Ba2B3S6Cl (P-6) / HSE / calculated least direct gap 3.57 eV / density 2.57 g/cm³
ScTbS3 (Pnma, orthorhombic) / HSE (remark: 4f levels left out) / calculated least direct gap 2.94 eV
YP3 (R-3m, rhombohedral) / HSE / calculated least direct gap 1.00 eV
TlK2SbS3 (Cm, monoclinic) / HSE / calculated least direct gap 3.17 eV
ZnLiBO3 (C2/c, monoclinic) / r²SCAN / calculated least direct gap 4.67 eV
TaLiO2 (P63/mmc, hexagonal) / HSE / calculated least direct gap 2.72 eV / density 9.66 g/cm³
ZnRh3Ta3Sb2 (Imm2, orthorhombic) / HSE / calculated least direct gap 1.30 eV / density 11.50 g/cm³ / energy above competing phases 53 meV/atom
ThH2Br2 (P63mc) / HSE / calculated least direct gap 3.68 eV
TlRb2H3S3 (Cm, monoclinic) / HSE / calculated least direct gap 3.13 eV / density 3.31 g/cm³
K2LiBAs2 (Cccm) / r²SCAN+rVV10 / calculated least direct gap 1.57 eV
Al2LiSe3Br (Cm, monoclinic) / GGA-PBEsol / calculated least direct gap 2.55 eV
BiSeI (Pnma) / HSE / calculated least direct gap 1.73 eV; vs observed: BiSeI (Pnma): smallest direct gap = 1.39 eV (film, room-temperature photoluminescence peak)
Mn2KAsSe (I4mm, tetragonal) / HSE / calculated least direct gap 1.97 eV
InLi4NaO4 (P2/c, monoclinic) / HSE / calculated least direct gap 4.72 eV
ZrSe2Cl2 (C2/m, monoclinic) / HSE / calculated least direct gap 1.76 eV
Au2Tl2SiS4 (Ibam, orthorhombic) / r²SCAN / calculated least direct gap 2.09 eV
Cu2ZnTiTe4 (Pmn21) / r²SCAN / calculated least direct gap 0.60 eV
RhCuRb2Cl6 (P-3m1, trigonal) / HSE / calculated least direct gap 1.81 eV
BiLi2NaO4 (Cmmm, orthorhombic) / GGA-PBEsol / calculated least direct gap 1.17 eV
LaRa2I2Br5 (P21/m, monoclinic) / HSE / calculated least direct gap 4.35 eV
Sr2CN2F2 (P-3m1, trigonal) / HSE / calculated least direct gap 5.05 eV
TiZrCa2O6 (R3, rhombohedral) / HSE / calculated least direct gap 5.67 eV
PbTi(BO3)2 (R-3) / HSE / calculated least direct gap 4.16 eV / calculated band gap with spin-orbit coupling 3.97 eV / density 5.40 g/cm³ / energy above competing phases 15 meV/atom
GaOs3SiP (P212121, orthorhombic) / r²SCAN / calculated least direct gap 0.44 eV
HfLi2K2Te4 (C2/m, monoclinic) / HSE / calculated least direct gap 1.07 eV
zavaritskite (BiOF) / HSE / calculated least direct gap 4.52 eV / density 9.29 g/cm³ / energy above competing phases 7 meV/atom; vs observed: band gap = 3.64 eV (optical gap), density = 9 g/cm³ (zavaritskite, measured specific gravity)
Cs2ZrO3 (Cmcm) / HSE / calculated least direct gap 5.42 eV
Hg3O2Cl2 (P21/c, monoclinic) / HSE / calculated least direct gap 1.33 eV
LiInSnTe4 (I-4) / r²SCAN+rVV10 / calculated least direct gap 1.53 eV
PbK2F6 (P-3m1, trigonal) / HSE / calculated least direct gap 5.54 eV
ZrO2 (Pca21, orthorhombic) / r²SCAN / calculated least direct gap 4.52 eV; vs observed: ZrO2 (monoclinic, P21/c): smallest direct gap = 5.3 eV (electron energy loss spectroscopy)
GaAlF4 (P4/mmm) / HSE / calculated least direct gap 5.02 eV